compound & symmetry & case & theory & minimum over k of E_c(k) − E_v(k) in r2SCAN-based G0W0 [eV] & ΔE_g (direct minus fundamental, G0W0 from r²SCAN) [eV] & experiment \\
\hline
dolomite-type SrSn(BO3)2 & - & start: r²SCAN & G₀W₀@r2SCAN & 7.45 & 0.53 & - \\
scheelite-type ScVO4 & I4_1/a & start: r²SCAN & G₀W₀@r2SCAN & 4.11 & 0.00 & ScVO4 (I41/amd): optical gap 3.49 eV (77 K, lowest band of the luminescence excitation spectrum) \\
hexagonal BiTa7O19 (bismuth tantalum oxide) & P-6c2 & start: r²SCAN & G₀W₀@r2SCAN & 4.82 & 0.04 & - \\
monoclinic Ca2ZnAsN & P2_1/m & start: r²SCAN & G₀W₀@r2SCAN & 1.91 & 0.10 & - \\